{"formula": "orthorhombic GaAl2P3", "sg": "C222", "case": "-2% biaxial strain in the (010) plane", "xc": "PBE0@PBE", "theoretical minimum direct energy gap [eV]": 2.734}
{"formula": "tetragonal ordered AlSb0.5P0.5", "sg": "P-4m2", "case": "Pm order with 67% unlike pairs", "xc": "HSE06@PBE", "theoretical band-gap energy [eV]": 1.2}
{"formula": "SnGe4SeTe4", "sg": "Cm", "case": "-2% biaxial strain in the (100) plane", "xc": "r2SCAN+rVV10", "theoretical band-gap energy [eV]": 0.4}
{"formula": "tetragonal SiC", "sg": "I-4m2", "case": "+1% biaxial strain in the (001) plane", "xc": "PBE+D3(BJ)-ATM", "remark": "doubtful", "ΔE vs. the undeformed cell [meV atom⁻¹]": 1.728}
{"formula": "monoclinic Li2AuAl3O6", "sg": "C2/m", "xc": "SevenNet-l3i5 (machine-learned potential)", "B0 [GPa]": 142}
{"formula": "YCd4BiO4", "sg": "P4/mmm", "xc": "r2SCAN meta-GGA", "elastic tensor component C44 [GPa]": 30.84, "isotropic Poisson ratio (VRH)": 0.346, "polycrystalline longitudinal sound velocity [km s⁻¹]": 4.033, "polycrystalline shear wave velocity [km s⁻¹]": 1.957, "ΘD (elastic) [K]": 248.2}
{"formula": "CsCl-type CsBr", "sg": "Pm-3m", "xc": "HSE06@PBE", "theoretical minimum direct energy gap [eV]": 5.527, "observed": "band gap 7.3 eV"}
{"formula": "trigonal HfSSe", "sg": "P3m1", "xc": "MS2", "theoretical band-gap energy [eV]": 0.7}
{"formula": "orthorhombic SnSi2CGe2", "sg": "Imm2", "case": "+1.5% shear strain between [001] and [100]", "xc": "DFT (PBEsol)", "average nearest-neighbor distance [Å]": 2.223, "shortest Sn–neighbor distance in the first coordination shell [Å]": 2.262, "distance from tin to the furthest atom in its first coordination sphere [Å]": 2.262}
{"formula": "WMoN2", "sg": "Pmm2", "case": "-3% biaxial strain in the (100) plane, other dimensions held", "xc": "DFT (PBE)", "average nearest-neighbor distance [Å]": 2.134, "shortest N–neighbor distance in the first coordination shell [Å]": 2.114, "distance from nitrogen to the furthest atom in its first coordination sphere [Å]": 2.163}
{"formula": "Na2NiAlF7 weberite", "case": "+2.4% shear strain between [100] and [001]", "xc": "DFT (PBEsol)", "magnetization M [μ_B/atom]": 0.2, "observed": "unstrained Na2NiAlF7 (Imma): saturation moment per atom 0.00755 μB (spontaneous moment, extrapolated to 0 K, magnetisation)"}
{"formula": "cubic ordered Si0.625Ge0.375", "sg": "P-43m", "case": "+2.4% biaxial strain in the (111) plane, other dimensions held", "xc": "GW (G₀W₀@PBE)", "theoretical minimum direct energy gap [eV]": 0.844}
{"formula": "monoclinic B3N2P", "sg": "Cm", "case": "-2.4% uniaxial strain along [010]", "xc": "MACE-MPA-0+D3(BJ) (machine-learned potential)", "remark": "doubtful: it relaxed to a cell whose proportions differ from the given one's by over 8%", "ΔE vs. the undeformed cell [meV atom⁻¹]": 4.054, "uniaxial stress σ (positive in tension) [GPa]": -7.273}
{"formula": "CoNiGe4", "sg": "P4/nmm", "case": "on the lattice of CoNiSi4", "xc": "DFT (PBE)", "average nearest-neighbor distance [Å]": 2.320, "mean first-shell distance at the Ge site [Å]": 2.487}
{"formula": "hexagonal K10N3Cl", "sg": "P-6m2", "xc": "PW91", "cell volume per atom [A^3/atom]": 36}
{"formula": "Cd2AsCl", "sg": "R3m", "case": "+2.4% biaxial strain in the (0001) plane", "xc": "rSCAN", "theoretical band-gap energy [eV]": 0.0}
{"formula": "LiCr2Te2O10", "sg": "C2/m", "xc": "PBE+U", "E_form [eV atom⁻¹]": -1.6}
{"formula": "tetragonal ordered Zr0.75Hf0.25O2", "sg": "P4/mmm", "xc": "GW (G₀W₀@PBE)", "theoretical minimum direct energy gap [eV]": 4.827}
{"formula": "trigonal TaWMo2N4", "sg": "P3m1", "case": "+1% uniaxial strain along [0001]", "xc": "DFT (PBEsol)", "a-axis lattice constant [Å]": 2.843, "unit-cell edge length c [Å]": 23.09, "crystallographic density Dx [g cm⁻³]": 12.59, "average nearest-neighbor distance [Å]": 2.179, "shortest Mo–neighbor distance in the first coordination shell [Å]": 2.160, "distance from molybdenum to the furthest atom in its first coordination sphere [Å]": 2.196}
{"formula": "CoP3 skutterudite", "xc": "DFT (PBEsol)", "remark": "doubtful", "D(E) averaged from about 0.4 eV below to about 0.4 eV above EF [states/eV per atom]": 0.058}
{"formula": "rhombohedral Cr2Te3", "sg": "R-3", "xc": "MACE-MPA-0 (machine-learned potential)", "cell volume per atom [A^3/atom]": 26, "observed": "Cr2Te3 (P-31c): volume 24.27 Å³/atom (diffraction)"}
{"formula": "Tl2Se", "sg": "P63/mmc", "case": "at 0.5 GPa", "xc": "PW91", "remark": "doubtful: the gap is so narrow that the bands may be crossed or inverted", "theoretical minimum direct energy gap [eV]": 0.283}
{"formula": "monoclinic Sn2SO5", "sg": "C2/m", "case": "on the lattice of Pb2SO5", "xc": "HSE06@PBE", "theoretical minimum direct energy gap [eV]": 3.959}
{"formula": "TaRe2", "sg": "I4/mmm", "xc": "PET-OMat-S (machine-learned potential)", "B0 [GPa]": 290}